DFT results

BaYCu2Pb2 (P-3m1) was studied in revTPSS, where its volume equals 25.8 Å³ per atom.
Ce2Cu2O2TeS (Imma) was studied in PBEsol, where its volume equals 17.1 Å³ per atom.
Within LDA, Pb2MgSe3 (Immm) ((001) biaxial strain, ε = +3%) is found to have a volume of 26.2 Å³ per atom.
Within PET-OMat-S (machine-learned potential), MgHgS2 (Cm) (+1% biaxial strain in the (001) plane) is found to have a volume of 25.1 Å³ per atom.
Within PBEsol+D3(BJ), PbZn7S7Se (P3m1) is found to have a volume of 20.2 Å³ per atom.
Within MACE-MPA-0 (machine-learned potential), GaAl4BP6 (Cm) (+3% [010] uniaxial strain) is found to have a volume of 19.6 Å³ per atom.
Within r2SCAN+D3(BJ), AgC4N3 (Ima2) (at 6 GPa) is found to have a volume of 12.4 Å³ per atom.
AgPd5 (C2/m) was studied in PBEsol, where its volume equals 14.9 Å³ per atom.
Y2Ni3MnGe4 (P-4m2) ((001) biaxial strain, ε = -2.4%) was studied in r2SCAN, where its volume equals 16.0 Å³ per atom.
Pd3Zn (Fm-3m) was studied in r2SCAN, where its volume equals 14.7 Å³ per atom.
Within PET-OMat-S (machine-learned potential), FeGe2SeTe2 (Immm) (remark: not the ground state) is found to have a volume of 23.9 Å³ per atom.
W2MoCo3 (Pmm2) was studied in HISS, where its volume equals 12.7 Å³ per atom.
LiHf2Cl6 (P-31m) (at 1.5 gigapascals) was studied in HISS, where its volume equals 20.8 Å³ per atom.
HfRuFeGe (F-43m) was studied in MACE-MPA-0 (machine-learned potential), where its volume equals 14.4 Å³ per atom.
Within LDA, carbon diselenide (P4_2/mnm) (at 2 GPa, starting from the P42/mnm structure) is found to have a volume of 23.5 Å³ per atom.
Within HSE06, RuSnPb (Ima2) is found to have a volume of 20.3 Å³ per atom.
A15 Ta3Sn was studied in LDA, where its volume equals 17.9 Å³ per atom. Experimentally, Ta3Sn (Pm-3n) has a volume of 18.36 Å³/atom (diffraction).
silicon(IV) selenide (Ibam) (+0.75% [100] uniaxial strain) was studied in SevenNet-l3i5+D3(BJ) (machine-learned potential), where its volume equals 26.5 Å³ per atom. Experimentally, unstrained SiSe2 (Ibam) has a volume of 28.28 Å³/atom (diffraction).
Ti3MoAl2 (P-3m1) was studied in r2SCAN, where its volume equals 16.0 Å³ per atom.
Within PBEsol, Al3AuO6 (P-1) (at 2 GPa) is found to have a volume of 10.0 Å³ per atom.
Within r2SCAN, vysotskite (palladium monosulfide) (+2.4% [100] uniaxial strain) is found to have a volume of 17.5 Å³ per atom. Measurements on unstrained PdS (P42/m) find a volume of 17.08 Å³/atom (diffraction).
Within r2SCAN, Ta2NbWCo8 (P-4m2) is found to have a volume of 12.2 Å³ per atom.
ordered Zr2Te2.5S0.5 (C2/m) was studied in PBEsol, where its volume equals 25.3 Å³ per atom.
Pt5Zn (P4/mmm) was studied in LDA, where its volume equals 14.5 Å³ per atom.